DFT results

Crystal; Symmetry; System; observed; Theory; Remark; Result
Rb2TeSe4; C2/m; -; -; r2SCAN+rVV10; -; "crystallographic density D_x 4.57 g/cm3; formation energy with respect to competing phases -26 meV atom⁻¹; cohesive energy of the solid 2.89 eV/atom"
B3 magnesium selenide; -; -; band gap 4.05 eV (zinc blende, 300 K); HSE06 hybrid DFT; -; theoretical bandgap 3.68 eV
GdGaF6; R-3; -; -; r2SCAN meta-GGA; -; "crystallographic density D_x 4.67 g/cm3; formation energy with respect to competing phases 56 meV atom⁻¹; cohesive energy of the solid 5.12 eV/atom"
CaAg5In7; Imm2; -; -; r2SCAN meta-GGA; -; heat of formation -0.17 eV/atom
Ta2SiC; P63/mmc; spin polarisation off; -; r2SCAN meta-GGA; -; "crystallographic density D_x 12.17 g/cm3; cohesive energy of the solid 7.62 eV/atom; DOS(E_F) 0.282 per eV per atom"
Sr3V5O12; Ia-3d; transition: Curie; -; HSE06 fit to orders, Monte Carlo; -; Curie temperature from HSE06 energy mapping 66 K
ordered Sn0.9375Si0.0625O2(010) surface; Fmmm; -; -; r2SCAN meta-GGA; -; γ_surf 1.35 J/m²
Cu4Ag3(107) surface; I4/mmm; -; -; r2SCAN meta-GGA; -; γ_surf 1.23 J/m²
CuNbO3(010) surface; C2/m; -; -; r2SCAN meta-GGA; -; γ_surf 0.81 J/m²
K2ZnTiO4; Pca21; -; -; HSE06 hybrid DFT; -; theoretical bandgap 5.44 eV
TmPtCuSi2; P4/nmm; -; -; r2SCAN meta-GGA; 4f moments left out; magnetization M 0.00 μ_B/atom
ordered Zr0.5Ti0.5Si; Pmn21; -; -; GGA-PBEsol; -; "G-modulus 101 GPa; Young modulus 249 GPa"
Ba3ZnO4; Pnma; -; -; HSE06 hybrid DFT; -; theoretical bandgap 3.79 eV
two-layer pseudowollastonite (CaSiO3); C2/c; -; formation enthalpy -1580.1 kJ/mol, or -3.2753 eV/atom (α-wollastonite, 298 K); r2SCAN meta-GGA; -; heat of formation -3.26 eV/atom
Hf2MoIr; Fm-3m; -; -; r2SCAN meta-GGA; -; "G-modulus 88 GPa; Young modulus 231 GPa"
Hf2TiC2; C2/m; -; -; r2SCAN meta-GGA; -; heat of formation -0.90 eV/atom
L12 ZrAl3; Pm-3m; -; ZrAl3 (D023 tetragonal (tI16), I4/mmm): formation enthalpy -206.4 kJ/mol (298 K, solution calorimetry in liquid Al); r2SCAN meta-GGA; -; heat of formation -0.50 eV/atom
InWO4(110) surface; P2/c; -; -; r2SCAN meta-GGA; -; γ_surf 0.39 J/m²
Ni7Al16SnO32; Cm; -; -; r2SCAN+U; -; "crystallographic density D_x 4.53 g/cm3; formation energy with respect to competing phases 111 meV atom⁻¹"
α-trigermanium tetranitride; -; -; -; r2SCAN+rVV10; -; "splitting between the lowest and next conduction bands at the conduction band minimum 1.65 eV; smallest separation ΔE_min to the next band for near-edge hole states 0.37 eV; lowest hole effective mass in any crystal direction 0.50 m0; largest principal effective mass of holes 45.79 m0; abs(E_v↑ − E_v↓) 0.00 eV; splitting between the top two valence bands at the VBM 0.54 eV"
Rh2BiSb(20-21) surface; P-6m2; -; -; GGA-PBEsol; -; γ_surf 1.16 J/m²
spinel MgRh2O4; -; -; -; HSE06 hybrid DFT; -; theoretical bandgap 3.10 eV
Fe2Co13(11-3) surface; C2/m; -; -; r2SCAN meta-GGA; -; γ_surf 2.43 J/m²
Ba15PbO4F24(10-1) surface; Cm; -; -; r2SCAN meta-GGA; -; γ_surf 0.41 J/m²